Simulation summary

crystal; symmetry; system; functional; remark; result; observed
MgZn4S3Se2; R3m; -; PET-OMat-S+D3(BJ) (machine-learned potential); -; bulk modulus K 66 GPa; -
Fe3Ni4; No. 160; molybdenum at the iron position (site 2 of 3), 8.33% Mo substitution; DFT-r2SCAN; doubtful; "DOS near EF (about ±0.4 eV) 0.949 states/eV per atom; near-EF spin polarization -63.15 %; cell spin magnetic moment 40.13 μB; maximum spin magnetic moment on a single atom 2.977 μB"; -
GaAlNAs; R3m; neutral As vacancy, 28-atom cell; DFT-PBE; -; DOS near EF (about ±0.4 eV) 0.133 states/eV per atom; -
AgAuY2O4; No. 187; tin at the yttrium position, 1 in every 8 substituted; PET-MAD-S 1.6 (machine-learned potential); -; substitution energy 6.15 eV; -
WS2; P63/mmc; sheet, 5 layers; DFT (LDA); -; conduction band minimum below the vacuum level 4.01 eV; WS2 (R3m): electron affinity 3.62 eV (film, 1 layer, inverse photoemission with UPS)
Zr2SnPtS8; C2/m; sheet, 2 layers; DFT (LDA); doubtful; directionally averaged hole effective mass (harmonic mean) 0.492 m₀; -
CoNiSi4; No. 2; neutral silicon vacancy (site 2 of 4), vs. pure elements, 36 atoms/cell; DFT-PBE; doubtful: it includes the strain energy of another functional's geometry; formation energy 1.94 eV; -
niobium phosphide (NbP); No. 109; (1 1 0) face, 5.9 Å thin film; LAK; doubtful: it includes the strain energy of another functional's geometry; E_surf 1.94 J/m²; -